First-principles data

With DFT-PBEsol, we obtain for zinc-blende InP (+1.5% equibiaxial strain in (001)) an atomic volume of 25.7 Å³ per atom. Experiment gives unstrained InP (F-43m) a volume of 25.27 Å³/atom (diffraction). Calculations on MgLu [R-3m] with DFT-PBEsol yield a stiffness matrix element C33 of 114.3 GPa, a stiffness matrix element C44 of 23.65 GPa, a Poisson's ratio (Hill) of 0.270, an aggregate compressional wave velocity V_P of 3.515 km s⁻¹, a transverse wave speed c_T in a polycrystalline solid of 1.974 km s⁻¹ and a Debye temperature Θ_D from the average sound velocity of 224.0 K. With DFT-PBEsol, we obtain for rock-salt LaS [Fm-3m] (-1% biaxial strain in the (001) plane) a N(E) within ~0.2 eV of E_F of 0.545 states/eV per atom, a mean Fermi speed of 7.182 10⁵ m/s, an orientationally averaged unscreened plasma frequency of 5.938 eV, a Drude ħω_p (ab-plane component) of 5.978 eV, a Drude plasma frequency for light polarized along c of 5.857 eV and a direction-averaged ρλ of 10.82 10⁻¹⁶ Ω m². With DFT-PBE, we obtain for cubic LaH2 an atomic volume of 15.1 Å³ per atom. In experiments on it, the volume is 15.17 Å³/atom (diffraction). With DFT-PBEsol, we obtain for Y4Cd3Hg [Im-3m] a N(E) within ~0.4 eV of E_F of 0.953 states/eV per atom, a Hill shear modulus of 28.15 GPa, a VRH-averaged elastic modulus E of 74.02 GPa, a highest Gamma-point phonon wavenumber of the calculated cell of 166.8 cm-1, an energy of mixing ΔE_mix (reference states: YCd and YHg, both in space group Pm-3m) of 1.728 meV per atom and a Poisson's ratio (Hill) of 0.315. With GW (G₀W₀@PBE), we obtain for wurtzite MgO a theoretical band gap E_g of 5.66 eV. As measured, MgO (rock-salt, Fm-3m) has a band gap of 7.8 eV (approximate). With PET-MAD-S 1.6 (machine-learned potential), we obtain for K2PdF4 [P4/mmm] a bulk modulus of 25 GPa. Calculations on alpha-Al with RPBE (remark: doubtful) yield a mean Fermi speed of 14.54 10⁵ m/s. Calculations on delta-TiH2 with DFT-PBE yield an atomic volume of 7.2 Å³ per atom. When it is measured, the volume is 7.42 Å³/atom (diffraction). With DFT-r2SCAN, we obtain for Ta2MoCN2 [Amm2] a theoretical band gap E_g of 0.00 eV. With MS2, we obtain for Na3As-type Li3P (remark: without LO-TO splitting) a top zone-centre optical mode of 501 cm-1. With PET-OMAD-S (machine-learned potential), we obtain for MgCdZnS3 [P3m1] a ΔH_f of -0.94 eV/atom. With PET-OMAD-S (machine-learned potential), we obtain for LaMg3 [Fm-3m] an atomic volume of 26.0 Å³ per atom. Measurements on LaMg3 (Fm-3m) find a volume of 26.16 Å³/atom (diffraction). Calculations on hcp Sc (P = 1.5 GPa) with SevenNet-0 (machine-learned potential) yield an atomic volume of 24.0 Å³ per atom. When Sc (P63/mmc) at ambient pressure is measured, the volume is 25.00 Å³/atom (diffraction). With DFT-PBEsol, we obtain for A15 Nb3Au a N(E) within ~0.2 eV of E_F of 1.389 states/eV per atom. With DFT-PBE, we obtain for YB6 [Pm-3m] a N(E) within ~0.2 eV of E_F of 0.122 states/eV per atom. Calculations on CaMg2P2 [P-3m1] with DFT-PBEsol yield a theoretical minimum direct energy gap of 2.352 eV. With PBE+D3(BJ), we obtain for GaBP2 [R3m] (+1% equibiaxial strain in (0001)) a unit cell dimension a of 3.542 Å, a unit-cell edge length c of 17.55 Å, a mass density of 3.724 g/cm3, a mean NN distance of 2.074 Å, a smallest first-neighbour distance of boron of 1.953 Å and a maximum first-shell B–neighbour separation r_max of 2.130 Å. Calculations on Cu2HgI4 [P-42m] with PET-OMat-S+D3(BJ) (machine-learned potential) yield a ΔH_f of -0.41 eV/atom. With vdW-DF2, we obtain for ScInN2 [R-3m] (remark: without LO-TO splitting) a top zone-centre optical mode of 526 cm-1. With WC, we obtain for YBi2O4Cl [P4/mmm] a theoretical minimum direct energy gap of 1.540 eV. Calculations on NaCl-type LiI with DFT (LDA) yield a Poisson's ratio (Hill) of 0.228, an aggregate compressional wave velocity V_P of 3.284 km s⁻¹, a transverse wave speed c_T in a polycrystalline solid of 1.949 km s⁻¹ and a Debye temperature Θ_D from the average sound velocity of 221.1 K. When it is measured, the Poisson's ratio is 0.261 (rock salt, single crystal, 295 K, Hill average of single-crystal constants, ultrasonic pulse), the longitudinal speed of sound is 2.85 km/s (298 K), the transverse speed of sound is 1.608 km/s (isotropic speed) and the Debye temperature is 177 K (NaCl structure, 298 K, from elastic constants, from room-temperature elastic constants). With DFT-PBEsol, we obtain for fluorite-type BaF2 (-1% equibiaxial strain in (111)) an atomic volume of 19.3 Å³ per atom. Measurements on unstrained BaF2 (Fm-3m) find a volume of 19.86 Å³/atom (diffraction). With DFT-PBEsol, we obtain for AlBN2 [R3m] (+1.5% biaxial strain in the (0001) plane) (remark: doubtful) a hole effective mass (harmonic mean over directions) of 0.783 m₀. With DFT (LDA), we obtain for Ti2Ga [P63/mmc] a N(E) within ~0.2 eV of E_F of 1.112 states/eV per atom. With DFT (LDA), we obtain for Rb4I3F [Pm-3m] (remark: doubtful: the cell and its end members may not have kept one structure) an energy of mixing ΔE_mix (reference states: RbI and RbF, both in space group Fm-3m) of 167.9 meV per atom. Calculations on MgZnO2 [P3m1] (-2% equibiaxial strain in (0001)) with PET-OMat-S (machine-learned potential) yield an E_strain of 6.372 meV per atom and a direction-averaged in-plane stress σ_ip (positive for tension) of -4.219 GPa. With DFT-r2SCAN, we obtain for B1 TaC (+1.6% equibiaxial strain in (001)) a lowest ω_opt(Γ) (< 0 if imaginary) of 485.6 cm-1. With DFT-PBEsol, we obtain for Cd2ZnSe3 [I-4m2] a bulk modulus of 56 GPa. With r2SCAN+D3(BJ), we obtain for 2H-SnS2 (-0.5% equibiaxial strain in (0001)) an atomic volume of 22.7 Å³ per atom. Calculations on NbVC [P3m1] with PET-OMat-S (machine-learned potential) yield a bulk modulus of 207 GPa. With DFT-HSE06, we obtain for CuMgAs [P4/nmm] a theoretical band gap E_g of 0.00 eV.